Simulation summary

cubic BaSrAuSb [F4̄3m, cubic] by LMBJ → calculated E_g 0.93 eV
palmierite-type Ba₃Nb₂O₈ by PET-OMAD-S (machine-learned potential) → cell volume per atom 17.1 A^3/atom [expt.: volume = 17.29 Å³/atom (diffraction)]